Calculated properties

[HSE06 hybrid DFT] orthorhombic Au3Ga2B (Pmm2, no. 25), on the lattice of Ir3Ga2B: theoretical band gap = 0.00 eV
[GW (G0W0@r²SCAN)] Hf2ZrS6 (Cm): theoretical band gap = 1.95 eV
[r2SCAN meta-GGA] orthorhombic Ti4Zr4BiSb3 (Amm2, no. 38): cell volume per atom = 21.3 Å³ per atom
[DFT (PBEsol)] NbAuAl (P63/mmc): incompressibility = 172 GPa
[r²SCAN+rVV10] monoclinic TaAu5 (C2/m, no. 12): cell volume per atom = 17.3 Å³ per atom
[DFT (PBEsol)] foordite (tin niobate), -1.2% uniaxial strain along [100]: cell volume per atom = 12.8 Å³ per atom [observed: unstrained SnNb2O6 (C2/c): volume 12.87 Å³/atom (diffraction)]
[r²SCAN+D3(BJ)] Ca6InGaO2 (Fm-3m) (remark: doubtful: it includes the strain energy of another functional's geometry): formation energy from the elements = -1.57 eV atom⁻¹
[AM05] cubic LiTiRhPb (F-43m, no. 216), +1% uniaxial strain along [001]: ΔE vs. the undeformed cell = 0.424 meV/atom, uniaxial stress (tension positive) = 0.869 GPa
[MS1] tetragonal zirconium monosulfide (I41md, no. 109): cell volume per atom = 17.9 Å³ per atom [observed: ZrS (P4/nmm): volume 19.88 Å³/atom (diffraction)]
[DFT (PBEsol)] orthorhombic Ca3MgF8 (Immm, no. 71), on the lattice of MgCd3F8 (remark: without LO-TO splitting): highest-frequency Γ mode without LO–TO splitting = 474 1/cm
[M06-SX] orthorhombic InAlAsSb (Pmm2, no. 25), at 1 GPa: theoretical direct band gap = 0.965 eV
[DFT (PBEsol)] tetragonal Cs2SnBr4I2 (I4/mmm, no. 139): theoretical band gap = 0.60 eV [observed: Cs2SnBr4I2 (alloy, Fm-3m): optical gap 1.63 eV (film, UV-vis-NIR absorption edge)]
[HSE06+D3] tetragonal Mg4Cl3FAt4 (I-42m, no. 121) (remark: without LO-TO splitting): highest-frequency Γ mode without LO–TO splitting = 326 1/cm
[rVV10] monoclinic Te2AsPI2 (Pm, no. 6): highest Gamma-point phonon wavenumber of the calculated cell = 256.8 1/cm, formation energy referenced to the P3m1 phases of TeAsI and TePI = -1.362 meV/atom
[r2SCAN meta-GGA] monoclinic Mg2HgS3 (Cc, no. 9): highest Gamma-point phonon wavenumber of the calculated cell = 352.9 1/cm
[r2SCAN meta-GGA] rhombohedral KB2SbO6 (R-3, no. 148): min. optical phonon freq. at Γ (imag. as negative) = 120.7 1/cm, average ε_∞ = 2.759, static refractive index n(0) averaged over directions = 1.661, birefringence Δn (n_e − n_o) = -0.184
[HSE06 hybrid DFT] rhombohedral SrRuCdH6 (R3m, no. 160): theoretical band gap = 3.67 eV
[mBJ] rhombohedral CsIrTe2 (R-3m, no. 166): m_e* = 0.32 mₑ
[HSE06 hybrid DFT] orthorhombic Ag2GeS3 (Cmc21, no. 36): theoretical band gap = 1.68 eV [observed: band gap 2.04 eV (powder, UV-vis diffuse reflectance)]
[HSE06 hybrid DFT] orthorhombic Ti2V (Cmcm, no. 63): formation energy from the elements = 0.12 eV atom⁻¹
[MACE-MPA-0 (machine-learned potential)] monoclinic YPb2 (P21/m, no. 11): highest Gamma-point phonon wavenumber of the calculated cell = 133.9 1/cm
[DFT (PBEsol)] monoclinic InGaSbAs (Cc, no. 9): highest Gamma-point phonon wavenumber of the calculated cell = 246.3 1/cm, formation energy referenced to the I-42d phases of InGaAs2 and InGaSb2 = 11.22 meV/atom
[r²SCANh] trigonal La4Y2O9 (P3m1, no. 156): theoretical band gap = 5.22 eV
[HSE06 hybrid DFT] tetragonal W2Ru3Al (P4/mmm, no. 123) (remark: without LO-TO splitting): highest-frequency Γ mode without LO–TO splitting = 340 1/cm